{"formula": "Mg2AsI", "sg": "P3m1, no. 156", "case": "-0.75% biaxial strain parallel to (10-10)", "xc": "PET-OMat-S (machine-learned potential)", "volume [Å³/atom]": 27}
{"formula": "MoTiS4", "sg": "P-3m1, no. 164", "xc": "GFN1-xTB (tight binding)", "remark": "doubtful: it relaxed to a cell whose proportions differ from the given one's by over 8%", "volume [Å³/atom]": 18}
{"formula": "Nowotny–Juza LiZnN", "case": "+0.8% biaxial strain parallel to (110)", "measured": "unstrained LiZnN (F-43m): volume = 9.67 Å³/atom (diffraction)", "xc": "GGA-PBEsol", "volume [Å³/atom]": 10}
{"formula": "SiGe", "sg": "P63mc", "case": "-4.5% biaxial strain in the (0001) plane, other dimensions held", "xc": "Tersoff (force field)", "strain-induced change in total energy [meV/atom]": 65.55, "average in-plane stress (σxx + σyy)/2 (tensile > 0) [GPa]": -11.98}